Simulation summary

formula & space group & system & measured & theory & remark & result \\
\hline
SnHgTeSe & - & sheet, +1.5% uniaxial strain in its plane, at right angles to a shortest lattice vector & - & DFT (PBE) & doubtful: the k-mesh, or the interpolation on it, may be too coarse & N(E) within ~0.2 eV of E$_F$ 0.352 states/eV per atom \\
SnGePCl & - & sheet, +1.5% biaxial strain in its plane & - & LAK & - & ionisation energy 5.75 eV \\
ordered Cd$_{0.5}$Zn$_{0.5}$S$_{0.5}$Se$_{0.5}$ & Cm, #8 & -1.5% (010) biaxial strain & Cd0.5Zn0.5S0.5Se0.5 (wurtzite, P63mc): band gap 2.43 eV (film, 300 K, optical transmission) & HSE06@PBE & - & calculated electronic band gap 2.05 eV \\
CaMnO2 & R-3m & - & - & DFT (PBE) & not the ground state & atomic volume 12.5 Å³ per atom \\
TiSiO$_4$ & C2, #5 & +1% (001) biaxial strain & - & DFT (PBE) & - & calculated electronic band gap 3.85 eV \\
Fe13Si3 & Pm-3m & - & - & SevenNet-0 (machine-learned potential) & - & K$_0$ 174 GPa \\
HfSi$_5$N$_8$ & R-3m, #166 & cell parameters taken from GeSi$_5$N$_8$ & - & DFT (PBEsol) & - & calculated electronic band gap 1.69 eV \\
HfZrSiO$_6$ & P3m1, #156 & cell parameters taken from HfZrTiO$_6$ & - & vdW-DF-cx & - & calculated min. direct gap 2.421 eV \\